crystal  space group  system  functional  result  measured
BiSb7Te12  R3m  sheet, 2 layers  HSE03  calculated smallest direct gap 0.586 eV  -
Al2Ga2N3As  P3m1, trigonal  point defect V_As^{0}, pure-element reservoirs, 32-atom supercell  PET-OMat-S (machine-learned potential)  defect formation energy -1.3 eV  -
Heusler GaMnCo2  -  -  PBE  lattice constant a 5.710 Å; density 8.654 g/cm³; mean distance to the nearest neighbour 2.472 Å; shortest distance between two atoms 2.472 Å  a = 5.77 Å (L21 full Heusler, 300 K, powder XRD)
TiMgO3  C2/m, monoclinic  -  HSE06  calculated widest gap near the Fermi level 4.493 eV; calculated gap between filled and empty levels 4.493 eV  TiMgO3 (R-3): band gap 3.7 eV (298 K)